First-principles data

formula; space group; theory; result; measured
hexagonal Ta₃Pb₅O₁₂F; P6₃/m, no. 176; HSE; calculated minimum vertical gap between the valence and conduction bands 4.73 eV; -
arsenolite (As₄O₆); Fd3̄m, no. 227; HSE; "calculated minimum vertical gap between the valence and conduction bands 5.45 eV; calculated band-gap energy (incl. SOC) 5.37 eV"; band gap 4.0 eV (senarmontite type)
kesterite SnZnCu₂S₄; -; HSEsol; "calculated minimum vertical gap between the valence and conduction bands 1.42 eV; calculated band-gap energy (incl. SOC) 1.42 eV; ρ 4.68 g/cm^3; energy above the convex hull of competing phases -19 meV per atom"; density 4.404 g/cm³ (single crystal)
triclinic ZrHg₃Mg₈S₁₂; P1, no. 1; HSE; calculated minimum vertical gap between the valence and conduction bands 1.80 eV; -
monoclinic SnZnCu₂Te₂Se₂; C2, no. 5; HSE; "calculated minimum vertical gap between the valence and conduction bands 0.60 eV; calculated band-gap energy (incl. SOC) 0.46 eV"; -
monoclinic NaGeTaO₅; C2/c, no. 15; HSE; "calculated minimum vertical gap between the valence and conduction bands 5.25 eV; calculated band-gap energy (incl. SOC) 5.20 eV; ρ 5.69 g/cm^3; energy above the convex hull of competing phases -25 meV per atom"; -
hexagonal YK₃Si₂O₇; P6₃/mcm, no. 193; HSE; calculated minimum vertical gap between the valence and conduction bands 5.33 eV; -
orthorhombic CaAlO₄B; Ccc2, no. 37; HSE; calculated minimum vertical gap between the valence and conduction bands 6.64 eV; -
rhombohedral ThNF; R3̄m, no. 166; HSE; "calculated minimum vertical gap between the valence and conduction bands 3.29 eV; calculated band-gap energy (incl. SOC) 3.26 eV"; band gap 3.0 eV (approximate experimental value)
orthorhombic GaAgTeSe; I2₁2₁2₁, no. 24; HSE; calculated minimum vertical gap between the valence and conduction bands 1.33 eV; -
rhombohedral BaPb₂H₂(CO₃)₂; R3̄m, no. 166; HSE; calculated minimum vertical gap between the valence and conduction bands 4.43 eV; -
Cu2ZnGeTeS3; Cm; HSE; calculated minimum vertical gap between the valence and conduction bands 1.13 eV; -